First-principles data

Task: estimate the PBEsol result for Cs2LiGaH4F2 (space group C2/m) (-2% uniaxial strain along [001]).
Answer: longest H bond length in the first coordination shell 1.721 Å and mean transverse normal strain 0.183 %

Q: What does r2SCAN+D3(BJ) give for Ge1 N4 Sn2 (space group P2<sub>1</sub>/m, no. 11) (+1.8% shear strain between [100] and [010]) (remark: doubtful)?
A: The m<sub>h</sub>* (harmonic average over directions) is 5.181 m_e.

Task: estimate the r2SCAN result for Ti<sub>2</sub>CSn MAX phase (space group P6<sub>3</sub>/mmc, no. 194).
Answer: V/N 14.9 Å³ per atom

Q: What does PBE give for As17 Mn6 Tm6 (space group I-43m, no. 217)?
A: The cell parameter a is 10.56 Å.

Q: What does MACE-MPA-0+D3(BJ) (machine-learned potential) give for Hf1 S8 Ti2 Zr1 (space group Pm, no. 6)?
A: The lowest zone-center optical phonon frequency (negative if imaginary) is 76.15 cm⁻¹.

Q: What does PBE give for Br1 Cs1 Ge1 I2 (space group Pmm2, no. 25)?
A: The energy difference ΔE with respect to the Pmmm ordered configuration is 12.56 meV atom⁻¹.

Q: What does PBEsol give for EuPb3 (space group P4/mmm) (+3.6% shear strain between [110] and [001])?
A: The DOS within ~0.4 eV of E<sub>F</sub> is 1.067 states/eV per atom, the largest on-site spin moment is 6.564 μB, the strain energy per atom is 3.257 meV atom⁻¹ and the shearing stress is 1.034 GPa.

Task: estimate the PBEsol result for Ir1 Mn1 Pb2 Y2 (space group P-4m2, no. 115) (on the lattice of Y2MnCoPb2).
Answer: density of states at the Fermi level 1.068 states/eV per atom, degree of spin polarisation around E<sub>F</sub> 18.55 % and largest on-site spin moment 3.342 μB

In the lab, SiC (R3m) shows a = 3.073, c = 67.86 Å (27R) and a density of 3.21 g/cm³ (27R).
Task: estimate the r2SCAN result for 27R-silicon carbide.
Answer: cell parameter a 3.077 Å, lattice parameter c 67.98 Å, volumetric mass density 3.225 g/cm3, average nearest-neighbor distance ⟨d<sub>NN</sub>⟩ 1.884 Å and minimum Si–neighbor distance d<sub>min</sub> 1.883 Å

Q: What does r2SCAN give for C3 W2 Zr2 (space group R3m, no. 160) (-0.5% biaxial strain in the (0001) plane)?
A: The DOS within ~0.2 eV of E<sub>F</sub> is 0.402 states/eV per atom, the strain energy per atom is 0.893 meV atom⁻¹ and the average in-plane stress (tensile positive) is -2.377 GPa.

Q: What does SevenNet-0+D3(BJ) (machine-learned potential) give for Ge1 Se6 Sn2 (space group P-31m, no. 162)?
A: The lowest zone-center optical phonon frequency (negative if imaginary) is 39.52 cm⁻¹.

Task: estimate the MACE-MPA-0 (machine-learned potential) result for Fe2 Pd1 Pt1 (space group P4/mmm, no. 123).
Answer: B<sub>0</sub> 186 GPa

Q: What does LDA give for an isolated sheet of Fe1 Mn1 S1 Se1 (-1.2% uniaxial strain in its plane, at right angles to a shortest lattice vector) (remark: doubtful)?
A: The DOS within ~0.2 eV of E<sub>F</sub> is 0.720 states/eV per atom, the degree of spin polarisation around E<sub>F</sub> is -36.33 % and the largest on-site spin moment is 1.859 μB.

Task: estimate the optB88-vdW result for PbBr<sub>2</sub> (lead bromide) (space group Pnma, no. 62).
Answer: computed energy gap 2.47 eV

Q: What does LDA give for Sn2Pb3Si3 (space group P3m1)?
A: The heat of formation is 0.25 eV atom⁻¹.

In the lab, In6 Se7 (P21/m) at ambient pressure shows a smallest direct gap of 0.77 eV (300 K, microthermoreflectance).
Task: estimate the HSE06 result for In6 Se7 (space group P2<sub>1</sub>/m, no. 11) (at 3 GPa).
Answer: computed E<sub>g</sub>^dir 0.236 eV